Relaxed structures from a DFT study of interstitial Mn in NbO2 (I41/a)

They can include metastable forms and reference structures, such as a clean host or a free molecule. Learned potentials proposed many of the starting structures, and made any amorphous part.

A periodic cell (MnNb32O64, charge +1), relaxed in HSE06:
97
Lattice="-6.8629 -6.8629 -2.9952 -6.8629 6.8629 -2.9952 0 0 -11.981" pbc="T T T"
Nb -11.892 -1.394 -16.618
O -12.044 0.47 -16.485
O -7.025 -5.029 -14.958
O -10.578 -1.629 -14.962
Nb -8.654 -1.36 -14.997
O -10.204 1.642 -15.02
O -6.996 1.896 -14.802
O -6.61 4.982 -14.799
Nb -5.14 -1.812 -13.684
Nb -8.661 1.474 -13.692
Nb -8.559 -4.981 -13.627
O -8.746 3.623 -13.579
O -12.058 0.169 -13.505
O -5.159 0.333 -13.481
O -4.901 3.246 -13.531
O -8.591 -3.08 -13.426
Mn -6.821 3.413 -13.377
O -5.147 -3.762 -13.258
O -8.618 -0.447 -13.254
Nb -5.235 1.798 -12.207
Nb -8.475 5.055 -12.207
Nb -1.905 -1.691 -12.098
O -7.231 1.906 -12.079
O -6.449 4.929 -12.067
O -7.195 -5.136 -11.993
O -10.502 -1.818 -11.967
O -6.56 -1.752 -12.003
O -3.772 -1.668 -11.963
O -9.964 1.661 -11.994
O -3.174 1.731 -11.99
Nb -11.882 1.66 -11.885
Nb -5.304 -5.149 -11.697
Nb -8.422 -1.793 -11.715
O -5.224 0.374 -10.712
O -8.56 -0.271 -10.522
O -1.622 -0.314 -10.47
O -12.018 0.155 -10.474
O -5.121 3 -10.525
O -8.57 3.798 -10.512
O -5.175 -3.705 -10.43
O -8.603 -3.222 -10.432
Nb -5.168 -1.583 -10.274
Nb -8.602 1.869 -10.325
Nb -5.112 4.95 -10.302
O -7.02 -5.222 -9.042
O -10.685 -1.697 -8.981
O -6.751 -1.699 -9.033
O -3.564 -1.739 -9
Nb -5.034 1.329 -8.994
O -3.156 1.594 -9.011
O -10.081 1.724 -8.967
O -7.08 1.678 -9.013
O -6.646 5.126 -9.01
Nb -8.745 -1.714 -8.871
Nb -5.153 -1.592 -7.727
O -1.626 -0.417 -7.71
Nb -8.572 1.931 -7.635
Nb -5.165 4.888 -7.629
O -5.146 -3.675 -7.525
O -8.615 -3.253 -7.532
O -8.583 -0.2 -7.489
O -12.047 0.424 -7.476
O -5.187 2.991 -7.542
O -8.562 3.832 -7.517
Nb -12.023 -1.492 -7.326
O -5.215 0.349 -7.312
Nb -1.75 1.536 -7.278
Nb -5.297 -5.187 -6.237
Nb -8.39 -1.733 -6.249
O -7.176 -5.113 -6.011
O -6.524 -1.741 -5.99
O -10.484 -1.649 -6.012
O -3.703 -1.624 -6.011
Nb -1.84 -1.385 -5.995
O -3.345 1.701 -6.033
O -9.994 1.819 -5.962
O -7.227 1.756 -5.983
O -6.511 5.117 -5.984
Nb -5.299 1.75 -5.745
Nb -8.439 5.149 -5.73
O -5.105 -3.78 -4.701
O -8.602 -0.36 -4.71
Nb -1.726 1.554 -4.741
O -8.574 -3.017 -4.503
O -5.143 3.286 -4.469
O -5.22 0.222 -4.441
O -8.552 3.634 -4.425
Nb -8.537 -4.923 -4.348
Nb -5.124 -1.831 -4.275
O -1.645 -0.379 -4.317
Nb -8.584 1.583 -4.262
Nb -4.935 1.755 -3.145
Nb -5.007 -4.728 -2.991
O -6.727 -1.653 -2.977
O -3.539 -1.689 -3.015
O -3.044 1.691 -2.981
O -1.588 -0.179 -1.46

A periodic cell (MnNb32O64, charge +1, net moment 2 μB), relaxed in HSE06 with forces of up to 0.12 eV/Å left:
97
Lattice="-6.8629 -6.8629 -2.9952 -6.8629 6.8629 -2.9952 0 0 -11.981" pbc="T T T"
Nb -11.879 -1.364 -16.64
O -12.031 0.487 -16.489
O -7.011 -5.029 -14.952
O -10.579 -1.636 -14.975
Nb -8.657 -1.363 -15.01
O -10.207 1.647 -15.02
O -6.6 5.081 -14.856
O -7 1.879 -14.797
Nb -5.14 -1.832 -13.686
Nb -8.677 1.444 -13.688
Nb -8.552 -4.961 -13.627
O -8.707 3.619 -13.582
O -12.055 0.165 -13.505
O -5.133 0.292 -13.491
O -4.967 3.246 -13.545
O -8.592 -3.071 -13.431
Mn -6.829 3.426 -13.366
O -5.148 -3.772 -13.26
O -8.635 -0.464 -13.256
Nb -5.186 1.695 -12.174
Nb -8.515 5.129 -12.193
Nb -1.92 -1.679 -12.095
O -7.254 1.82 -12.052
O -6.437 4.957 -12.093
O -7.199 -5.136 -11.99
O -10.51 -1.826 -11.976
O -6.57 -1.758 -12.006
O -3.781 -1.687 -11.955
O -9.965 1.664 -12.001
O -3.153 1.741 -11.998
Nb -11.885 1.654 -11.892
Nb -5.307 -5.158 -11.693
Nb -8.431 -1.787 -11.705
O -5.206 0.329 -10.689
O -8.576 -0.289 -10.51
O -1.647 -0.282 -10.475
O -12.019 0.149 -10.478
O -5.129 2.987 -10.529
O -8.561 3.814 -10.517
O -5.183 -3.709 -10.427
O -8.61 -3.219 -10.43
Nb -5.188 -1.613 -10.257
Nb -8.588 1.893 -10.347
Nb -5.112 4.923 -10.322
O -7.023 -5.217 -9.034
O -10.691 -1.711 -9
O -6.766 -1.715 -9.019
O -3.592 -1.748 -8.998
Nb -5.035 1.324 -8.977
O -3.16 1.606 -9.012
O -10.069 1.727 -8.981
O -7.073 1.676 -9.03
O -6.65 5.129 -9.031
Nb -8.756 -1.714 -8.855
Nb -5.168 -1.595 -7.712
O -1.645 -0.387 -7.699
Nb -8.566 1.932 -7.647
Nb -5.173 4.887 -7.646
O -5.144 -3.682 -7.527
O -8.621 -3.256 -7.523
O -8.581 -0.188 -7.494
O -12.022 0.437 -7.487
O -5.196 2.99 -7.536
O -8.554 3.838 -7.515
Nb -12.012 -1.482 -7.337
O -5.215 0.349 -7.295
Nb -1.757 1.554 -7.267
Nb -8.385 -1.728 -6.252
Nb -5.281 -5.192 -6.242
O -7.164 -5.112 -6.012
O -6.518 -1.741 -5.981
O -10.47 -1.649 -6.021
O -3.701 -1.625 -6.009
Nb -1.841 -1.38 -5.986
O -3.35 1.714 -6.023
O -9.987 1.828 -5.958
O -7.227 1.762 -5.978
O -6.51 5.12 -5.984
Nb -5.306 1.753 -5.735
Nb -8.437 5.149 -5.728
O -5.094 -3.775 -4.712
O -8.598 -0.352 -4.717
Nb -1.726 1.56 -4.734
O -8.564 -3.014 -4.504
O -5.217 0.222 -4.436
O -5.15 3.286 -4.447
O -8.537 3.641 -4.413
Nb -8.514 -4.921 -4.347
Nb -5.124 -1.832 -4.274
O -1.645 -0.376 -4.309
Nb -8.582 1.585 -4.261
Nb -4.918 1.749 -3.135
Nb -4.997 -4.721 -2.999
O -6.728 -1.655 -2.972
O -3.537 -1.7 -3.014
O -3.035 1.701 -2.97
O -1.601 -0.174 -1.463

A periodic cell (MnNb32O64, charge +3, net moment 2 μB), relaxed in HSE06 with forces of up to 0.14 eV/Å left:
97
Lattice="-6.8629 -6.8629 -2.9952 -6.8629 6.8629 -2.9952 0 0 -11.981" pbc="T T T"
Nb -11.9 -1.469 -16.69
O -12.07 0.442 -16.261
Nb -8.659 -1.335 -14.997
O -10.217 1.734 -15.015
O -7.048 -5.142 -14.938
O -10.565 -1.601 -14.927
O -7.009 1.891 -14.81
O -6.698 4.994 -14.801
Nb -8.676 1.524 -13.681
Nb -8.566 -4.963 -13.627
Nb -5.134 -1.917 -13.608
O -12.098 0.262 -13.489
O -5.17 0.327 -13.459
O -4.913 3.241 -13.547
O -8.75 3.696 -13.533
O -5.175 -3.777 -13.448
O -8.604 -3.029 -13.418
Mn -6.833 3.424 -13.357
O -8.617 -0.411 -13.257
Nb -1.902 -1.669 -12.15
Nb -5.232 1.767 -12.228
Nb -8.486 5.137 -12.175
O -7.222 1.891 -12.058
O -7.23 -5.082 -11.978
O -6.555 -1.747 -11.962
O -9.978 1.684 -11.978
O -3.182 1.76 -11.97
O -6.459 4.959 -12.03
O -10.619 -1.76 -11.931
O -3.79 -1.665 -11.945
Nb -11.874 1.715 -11.891
Nb -8.418 -1.796 -11.768
Nb -5.299 -5.087 -11.686
O -5.206 0.412 -10.694
O -8.54 3.735 -10.59
O -8.642 -3.198 -10.473
O -8.589 -0.276 -10.548
O -1.654 -0.287 -10.454
O -12.079 0.218 -10.487
O -5.105 3.057 -10.51
O -5.185 -3.636 -10.402
Nb -5.115 4.946 -10.38
Nb -5.154 -1.547 -10.255
Nb -8.591 1.786 -10.324
O -6.759 -1.663 -9.053
O -7.104 -5.14 -9.024
O -10.678 -1.701 -9.007
Nb -5.026 1.35 -8.974
O -3.139 1.634 -9.01
O -7.053 1.687 -9.006
O -10.102 1.768 -8.98
O -6.553 5.089 -8.989
Nb -8.716 -1.718 -8.879
O -3.566 -1.683 -8.945
Nb -5.169 -1.566 -7.706
O -12.017 0.383 -7.691
Nb -8.584 1.823 -7.65
O -1.647 -0.382 -7.555
O -5.178 -3.619 -7.535
O -8.59 -3.256 -7.522
O -8.553 -0.196 -7.476
O -5.164 3.027 -7.498
Nb -5.176 4.914 -7.511
O -8.556 3.754 -7.381
O -5.136 0.373 -7.283
Nb -1.74 1.552 -7.328
Nb -12.003 -1.56 -7.243
Nb -5.31 -5.125 -6.249
Nb -8.406 -1.744 -6.238
O -7.202 -5.092 -5.996
O -3.744 -1.755 -6
Nb -1.881 -1.8 -5.989
O -10.37 -1.663 -5.998
O -6.502 -1.743 -5.973
Nb -11.882 1.373 -6
O -10.008 1.656 -5.958
O -7.2 1.745 -5.972
O -3.237 1.699 -6.014
O -6.524 5.116 -5.968
Nb -8.464 5.167 -5.77
Nb -5.325 1.73 -5.73
O -8.522 -0.343 -4.686
Nb -1.726 1.557 -4.664
O -5.161 -3.83 -4.485
O -8.536 -2.99 -4.457
O -1.694 -0.369 -4.459
O -5.172 0.188 -4.468
O -5.105 3.261 -4.453
O -8.581 3.653 -4.464
Nb -8.542 -4.899 -4.328
Nb -5.166 -1.926 -4.325
Nb -8.596 1.604 -4.258
Nb -4.949 1.719 -3.139
O -3.644 -1.732 -3.013
O -3.045 1.703 -2.962
O -6.66 -1.672 -2.941
O -1.636 -0.155 -1.488

A periodic cell (MnNb32O64, charge +3, net moment 6 μB), relaxed in HSE06 with forces of up to 0.11 eV/Å left:
97
Lattice="-6.8629 -6.8629 -2.9952 -6.8629 6.8629 -2.9952 0 0 -11.981" pbc="T T T"
Nb -11.892 -1.456 -16.702
O -12.064 0.447 -16.264
Nb -8.672 -1.359 -15.016
O -10.223 1.744 -15.009
O -7.03 -5.146 -14.941
O -10.573 -1.596 -14.927
O -7.023 1.778 -14.863
O -6.689 5.119 -14.866
Nb -8.694 1.47 -13.68
Nb -8.543 -4.94 -13.628
Nb -5.134 -1.928 -13.612
O -5.173 -3.797 -13.454
O -5.122 0.239 -13.478
O -12.087 0.273 -13.477
O -4.857 3.268 -13.53
O -8.721 3.804 -13.479
O -8.608 -3.017 -13.428
Mn -6.796 3.353 -13.37
O -8.642 -0.434 -13.264
Nb -1.913 -1.656 -12.157
Nb -5.146 1.651 -12.219
O -7.239 1.763 -12.057
O -7.231 -5.08 -11.973
O -6.571 -1.752 -11.951
O -9.972 1.692 -11.994
O -3.138 1.74 -11.981
O -6.501 5.065 -12.01
O -10.64 -1.763 -11.945
O -3.803 -1.675 -11.931
Nb -11.87 1.715 -11.883
Nb -8.435 -1.779 -11.769
Nb -5.3 -5.094 -11.684
O -5.196 0.374 -10.654
O -8.537 3.749 -10.595
O -8.664 -3.202 -10.482
O -8.615 -0.287 -10.537
O -1.692 -0.253 -10.461
O -12.072 0.216 -10.485
O -5.123 3.039 -10.527
O -5.18 -3.643 -10.399
Nb -8.564 1.801 -10.358
Nb -5.15 4.925 -10.414
Nb -5.179 -1.572 -10.243
Nb -1.705 -1.591 -9.109
O -7.095 -5.141 -9.024
O -10.689 -1.718 -9.021
O -6.778 -1.69 -9.047
Nb -5.026 1.353 -8.958
O -3.138 1.647 -9.008
O -7.043 1.689 -9.021
O -10.084 1.758 -8.994
O -6.569 5.092 -8.998
Nb -8.74 -1.724 -8.885
O -3.59 -1.636 -8.901
Nb -5.209 -1.566 -7.684
O -12.012 0.394 -7.692
Nb -8.572 1.818 -7.666
O -5.16 -3.615 -7.535
O -8.59 -3.26 -7.518
O -1.661 -0.341 -7.527
O -8.542 -0.2 -7.495
O -5.167 3.02 -7.49
Nb -5.192 4.914 -7.535
O -8.553 3.753 -7.407
Nb -12.002 -1.542 -7.253
O -5.156 0.384 -7.27
Nb -1.747 1.632 -7.312
Nb -5.286 -5.123 -6.249
Nb -8.417 -1.744 -6.245
O -7.186 -5.086 -6.001
Nb -1.89 -1.797 -5.984
O -6.505 -1.745 -5.968
O -3.755 -1.743 -6.006
O -10.361 -1.65 -6.017
Nb -11.859 1.386 -5.996
O -9.99 1.664 -5.973
O -7.196 1.748 -5.966
O -3.244 1.7 -5.995
O -6.521 5.114 -5.974
Nb -8.466 5.157 -5.765
Nb -5.324 1.736 -5.706
O -8.515 -0.346 -4.698
Nb -1.713 1.559 -4.656
O -5.149 -3.824 -4.486
O -8.54 -2.986 -4.465
O -1.693 -0.372 -4.466
O -5.162 0.195 -4.469
O -5.125 3.253 -4.421
O -8.573 3.646 -4.436
Nb -8.508 -4.9 -4.329
Nb -5.168 -1.924 -4.325
Nb -8.6 1.593 -4.254
Nb -4.922 1.709 -3.098
O -3.638 -1.757 -3.021
O -3.021 1.698 -2.963
O -6.661 -1.683 -2.942
O -1.658 -0.154 -1.503

A periodic cell (MnNb32O64, charge +7), relaxed in DD-RSH-CAM with forces of up to 0.11 eV/Å left:
97
Lattice="-6.8629 -6.8629 -2.9952 -6.8629 6.8629 -2.9952 0 0 -11.981" pbc="T T T"
O -11.992 0.151 -16.436
O -10.641 -1.79 -14.876
O -10.114 1.739 -14.95
O -7.068 1.676 -14.925
Nb -8.668 -1.717 -14.824
Nb -8.597 1.815 -13.674
Nb -5.131 4.994 -13.65
Nb -5.08 -1.616 -13.642
Nb -12.047 -1.535 -13.487
O -5.168 -3.63 -13.448
O -8.548 -3.246 -13.418
O -5.124 0.318 -13.447
O -11.919 0.371 -13.392
O -5.139 3.033 -13.418
O -8.561 3.767 -13.42
O -8.874 -0.204 -13.318
Nb -5.287 -5.155 -12.201
Nb -1.846 -1.724 -12.173
Nb -8.349 -1.744 -12.098
Nb -8.519 5.205 -12.057
O -10.647 -1.934 -12.022
O -6.518 -1.629 -11.991
O -7.228 1.675 -12.026
O -3.196 1.669 -11.996
O -10.061 1.911 -11.966
O -7.198 -5.217 -11.929
O -3.728 -1.688 -11.932
Mn -10.537 -0.004 -11.892
Nb -5.33 1.689 -11.9
O -6.47 5.121 -11.917
O -5.207 -3.701 -10.677
Nb -1.676 1.67 -10.679
O -8.844 -0.264 -10.594
O -8.607 -3.116 -10.491
Nb -11.943 -1.637 -10.477
O -1.633 -0.345 -10.456
O -5.142 0.375 -10.475
O -11.909 0.459 -10.488
O -5.17 2.957 -10.491
O -8.539 3.815 -10.455
Nb -8.591 -4.982 -10.373
Nb -5.135 -1.739 -10.287
Nb -8.605 1.706 -10.315
O -6.774 -1.633 -9.115
O -7.074 -5.117 -9.008
Nb -5.161 -4.615 -8.991
O -10.662 -1.714 -9.02
O -7.089 1.715 -9.032
O -3.068 1.661 -9.014
O -10.105 1.807 -9.009
O -6.366 5.159 -8.978
O -3.572 -1.668 -8.942
Nb -8.655 -1.684 -8.8
Nb -4.978 1.75 -8.844
Nb -5.201 -1.744 -7.712
Nb -8.584 1.785 -7.67
O -5.19 0.339 -7.565
O -8.532 3.806 -7.559
O -8.624 -3.233 -7.487
O -1.645 -0.473 -7.463
O -12.017 0.282 -7.503
O -5.129 3.078 -7.504
O -8.644 -0.179 -7.419
O -5.239 -3.716 -7.297
O -7.203 -5.167 -6.068
Nb -8.432 -1.715 -6.137
O -3.247 1.631 -6.086
O -6.498 5.191 -6.055
O -10.516 -1.745 -5.962
O -6.551 -1.708 -5.975
O -3.796 -1.729 -6.032
Nb -1.958 -1.734 -5.988
O -9.971 1.74 -6.016
O -7.203 1.695 -6.02
Nb -5.327 -5.225 -5.86
Nb -11.864 1.69 -5.82
Nb -5.313 1.674 -5.821
Nb -8.46 5.141 -5.821
Nb -1.758 1.641 -4.678
O -1.691 -0.369 -4.598
O -8.536 3.626 -4.553
O -5.162 -3.791 -4.537
O -8.587 -3.078 -4.468
O -8.597 -0.352 -4.456
O -5.146 0.161 -4.543
O -5.161 3.196 -4.547
Nb -8.588 -5.009 -4.333
Nb -5.178 -1.804 -4.319
Nb -8.596 1.571 -4.348
Nb -5.165 5.135 -4.303
O -7.035 -5.164 -3.096
O -3.6 -1.733 -3.085
Nb -5.014 1.673 -3.135
O -6.665 -1.694 -2.96
O -3.112 1.697 -3.012
O -6.653 5.105 -2.925
O -1.675 -0.215 -1.551

A periodic cell (MnNb32O64, charge +7, net moment 4 μB), relaxed in DD-RSH-CAM with forces of up to 0.12 eV/Å left:
97
Lattice="-6.8629 -6.8629 -2.9952 -6.8629 6.8629 -2.9952 0 0 -11.981" pbc="T T T"
O -12.004 0.132 -16.448
O -7.065 1.719 -14.954
O -10.637 -1.833 -14.911
O -10.118 1.729 -14.925
Nb -8.68 -1.703 -14.833
Nb -8.514 -5.177 -13.681
Nb -5.083 -1.656 -13.654
Nb -8.585 1.832 -13.684
Nb -5.129 5.001 -13.675
Nb -12.076 -1.607 -13.531
O -11.937 0.234 -13.507
O -5.124 0.315 -13.459
O -5.154 -3.629 -13.429
O -8.509 -3.247 -13.418
O -8.756 -0.199 -13.362
O -5.125 3.032 -13.418
O -8.57 3.776 -13.413
Nb -5.277 -5.19 -12.185
O -10.684 -1.909 -12.092
Nb -8.318 -1.748 -12.118
Nb -1.869 -1.724 -12.146
O -6.498 -1.621 -12.002
O -7.207 1.709 -12.019
Nb -5.322 1.678 -11.972
O -3.18 1.675 -11.983
O -10.103 1.991 -11.996
O -6.491 5.045 -11.955
O -7.191 -5.216 -11.921
O -3.745 -1.672 -11.92
Mn -10.46 0.04 -11.704
O -5.221 -3.676 -10.68
O -8.721 -0.228 -10.568
O -8.621 -3.1 -10.515
O -1.615 -0.337 -10.455
O -5.138 0.366 -10.483
O -5.163 2.916 -10.49
Nb -8.571 -4.966 -10.373
O -12.019 0.538 -10.449
O -8.541 3.823 -10.442
Nb -5.15 -1.742 -10.292
Nb -8.549 1.796 -10.274
O -10.686 -1.678 -9.066
O -6.783 -1.634 -9.105
Nb -1.671 -1.637 -9.063
O -7.051 -5.079 -9.023
Nb -5.172 -4.493 -8.959
O -3.041 1.632 -9.016
O -7.071 1.715 -8.986
O -10.082 1.79 -8.993
O -6.401 5.13 -8.987
O -3.581 -1.651 -8.942
Nb -4.941 1.667 -8.92
Nb -8.687 -1.653 -8.819
Nb -5.218 -1.726 -7.701
Nb -8.584 1.807 -7.645
O -8.535 3.825 -7.555
O -8.617 -3.219 -7.503
O -1.629 -0.466 -7.466
O -12.017 0.289 -7.488
O -5.181 0.316 -7.549
O -5.109 2.972 -7.518
O -8.639 -0.164 -7.436
Nb -5.233 4.974 -7.437
O -5.233 -3.667 -7.238
Nb -8.443 -1.701 -6.154
O -3.22 1.614 -6.078
O -7.226 -5.139 -6.03
O -10.501 -1.738 -5.969
O -6.557 -1.679 -5.972
O -3.792 -1.698 -6.03
Nb -1.959 -1.698 -5.961
O -9.975 1.735 -6.015
O -7.199 1.698 -5.993
O -6.573 5.126 -5.956
Nb -5.337 -5.284 -5.896
Nb -5.306 1.631 -5.816
Nb -11.874 1.695 -5.804
Nb -8.518 5.154 -5.784
Nb -1.743 1.67 -4.683
O -1.672 -0.353 -4.585
O -5.127 3.187 -4.597
O -5.149 -3.793 -4.497
O -8.584 -3.064 -4.488
O -8.602 -0.347 -4.452
O -5.144 0.167 -4.505
O -8.596 3.628 -4.534
Nb -8.581 -4.983 -4.345
Nb -5.197 -1.863 -4.339
Nb -8.605 1.58 -4.346
Nb -5.164 5.12 -4.31
O -7.03 -5.162 -3.118
O -3.625 -1.722 -3.117
Nb -4.999 1.684 -3.141
O -6.66 -1.709 -2.97
O -3.1 1.714 -3.027
O -6.653 5.092 -2.953
O -1.702 -0.21 -1.516

A periodic cell (MnNb32O64, charge +5), relaxed in DD-RSH-CAM with forces of up to 0.12 eV/Å left:
97
Lattice="-6.8629 -6.8629 -2.9952 -6.8629 6.8629 -2.9952 0 0 -11.981" pbc="T T T"
O -11.994 0.19 -16.496
Nb -8.778 -1.71 -15.103
O -7.06 -5.109 -14.982
O -10.65 -1.724 -14.956
O -7.047 1.756 -14.97
O -10.101 1.622 -14.93
Nb -5.133 -1.528 -13.707
Nb -5.065 5 -13.74
Nb -8.589 1.756 -13.636
O -5.144 0.395 -13.451
O -5.126 -3.606 -13.429
O -8.58 -3.054 -13.432
O -8.573 -0.36 -13.435
O -12.169 0.267 -13.438
O -8.718 3.725 -13.427
O -5.092 3.025 -13.317
Nb -5.291 -5.159 -12.172
Nb -1.753 -1.71 -12.175
O -6.436 5.114 -12.199
Nb -8.385 -1.736 -12.102
O -10.036 1.619 -12.075
O -10.725 -1.679 -11.956
O -6.51 -1.716 -11.968
O -3.765 -1.662 -11.983
O -7.227 1.676 -12.009
O -7.199 -5.079 -11.948
O -3.235 1.72 -11.929
Nb -5.33 1.681 -11.778
Nb -8.331 5.226 -11.816
O -8.813 3.585 -10.722
O -4.983 -3.816 -10.554
Nb -1.706 1.583 -10.603
O -8.59 -2.968 -10.518
Nb -5.017 -1.801 -10.458
O -8.59 -0.371 -10.514
O -1.657 -0.294 -10.508
O -5.169 0.296 -10.5
O -5.261 3.123 -10.519
Nb -5.456 5.267 -10.496
Nb -11.805 -1.634 -10.449
O -12.008 0.348 -10.406
Nb -8.649 -5.06 -10.329
Nb -8.638 1.599 -10.302
Mn -3.541 -3.331 -9.282
Nb -8.438 5.124 -9.248
O -7.123 -5.004 -9.054
O -6.447 -1.76 -9.063
O -7.095 1.715 -9.071
O -10.564 -1.704 -8.989
O -3.655 -1.441 -9.026
O -10.131 1.653 -8.961
O -3.112 1.778 -9.019
Nb -8.487 -1.724 -8.861
Nb -5.167 -5.055 -8.816
Nb -5.033 1.698 -8.832
O -6.491 5.152 -8.79
O -8.499 -3.078 -7.6
O -8.469 -0.351 -7.605
Nb -8.593 1.864 -7.642
O -8.542 3.744 -7.565
Nb -4.995 -1.92 -7.467
O -1.672 -0.103 -7.495
O -5.156 0.155 -7.523
O -5.161 3.211 -7.474
O -12.076 0.25 -7.39
O -5.413 -3.928 -7.21
Nb -5.33 1.66 -6.221
O -6.48 -1.767 -6.064
O -3.701 -1.803 -6.098
O -10.351 -1.728 -6.122
O -7.269 -5.251 -5.968
O -9.944 1.695 -6.035
O -7.231 1.686 -6.001
O -3.254 1.749 -5.95
O -6.511 5.171 -5.997
Nb -8.415 5.142 -5.916
Nb -8.441 -1.718 -5.824
Nb -11.846 1.726 -5.786
Nb -5.369 -5.201 -5.678
O -5.173 3.043 -4.679
O -1.699 -0.335 -4.614
Nb -1.755 1.545 -4.627
O -8.631 3.652 -4.622
O -5.186 -3.768 -4.478
O -8.559 -3.207 -4.53
O -8.536 -0.228 -4.539
O -5.141 0.339 -4.509
Nb -5.153 -1.528 -4.38
Nb -8.589 1.719 -4.303
Nb -5.12 5.004 -4.289
O -3.644 -1.697 -3.061
O -6.643 -1.689 -3.007
O -3.132 1.774 -3.043
Nb -5.013 2.052 -3.016
O -6.715 5.045 -2.957
O -1.779 -0.235 -1.604
Nb -1.733 1.705 -1.259

A periodic cell (MnNb32O64, charge +5, net moment 4 μB), relaxed in DD-RSH-CAM with forces of up to 0.13 eV/Å left:
97
Lattice="-6.8629 -6.8629 -2.9952 -6.8629 6.8629 -2.9952 0 0 -11.981" pbc="T T T"
O -11.992 0.223 -16.525
Nb -8.795 -1.714 -15.091
O -7.045 -5.093 -14.971
O -10.661 -1.733 -14.984
O -7.024 1.737 -14.984
O -10.094 1.676 -14.907
Nb -5.089 5.043 -13.757
Nb -5.141 -1.541 -13.693
Nb -8.525 1.643 -13.648
O -12.132 0.218 -13.547
O -8.629 3.668 -13.461
O -5.115 -3.578 -13.432
O -8.608 -3.075 -13.447
O -8.591 -0.385 -13.444
O -5.116 0.411 -13.431
O -5.11 3.061 -13.333
Mn -10.344 3.365 -12.348
Nb -5.299 -5.138 -12.18
O -6.459 5.105 -12.196
Nb -8.457 -1.789 -12.081
Nb -1.782 -1.72 -12.149
O -7.214 -5.091 -11.957
O -10.748 -1.679 -11.956
O -6.583 -1.693 -12.016
Nb -12.066 1.498 -11.993
O -9.944 1.455 -11.997
O -7.184 1.648 -12.012
O -3.771 -1.675 -11.924
O -3.218 1.737 -11.947
Nb -5.294 1.672 -11.84
Nb -8.36 5.205 -11.776
Nb -1.696 1.558 -10.601
O -8.652 3.555 -10.604
O -5.156 -3.857 -10.488
O -8.627 -3.003 -10.517
Nb -5.162 -1.696 -10.491
O -8.567 -0.419 -10.483
O -1.69 -0.311 -10.465
O -5.161 0.35 -10.49
O -5.236 3.141 -10.524
Nb -5.499 5.143 -10.5
Nb -11.833 -1.653 -10.431
O -12.061 0.329 -10.397
Nb -8.596 1.574 -10.299
Nb -8.5 5.136 -9.21
O -6.53 -1.763 -9.07
O -7.059 1.692 -9.063
O -7.156 -5.083 -8.986
O -10.588 -1.683 -8.983
O -3.683 -1.58 -8.959
O -10.086 1.649 -8.982
O -3.112 1.784 -9.034
Nb -8.509 -1.706 -8.84
Nb -5.028 1.731 -8.819
O -6.516 5.168 -8.795
O -8.53 -3.076 -7.581
O -8.473 -0.347 -7.58
O -5.17 0.169 -7.553
Nb -8.556 1.864 -7.626
O -5.077 -3.837 -7.521
O -1.705 -0.103 -7.503
O -12.062 0.35 -7.485
O -5.181 3.236 -7.472
O -8.529 3.738 -7.544
Nb -5.088 -1.805 -7.412
Nb -1.808 1.789 -7.327
Nb -5.315 1.687 -6.207
O -10.377 -1.696 -6.132
O -7.194 -5.115 -6.038
O -6.506 -1.735 -5.974
O -3.703 -1.725 -5.981
O -9.936 1.708 -6.034
O -7.219 1.683 -5.974
O -6.519 5.17 -6.003
O -3.281 1.759 -5.907
Nb -8.432 5.143 -5.883
Nb -5.306 -5.111 -5.773
Nb -8.479 -1.728 -5.807
Nb -11.837 1.763 -5.813
O -5.181 3.091 -4.681
Nb -1.763 1.559 -4.622
O -8.612 3.648 -4.583
O -5.156 -3.727 -4.52
O -8.564 -3.206 -4.514
O -1.705 -0.315 -4.543
O -8.557 -0.232 -4.545
O -5.133 0.392 -4.48
Nb -5.115 -1.483 -4.358
Nb -8.585 1.705 -4.302
Nb -5.149 5.056 -4.303
O -3.626 -1.701 -3.054
O -6.631 -1.681 -3.022
O -3.127 1.796 -3.011
Nb -5 2.084 -3.033
O -6.726 5.103 -2.965
O -1.731 -0.211 -1.614
Nb -1.709 1.702 -1.254
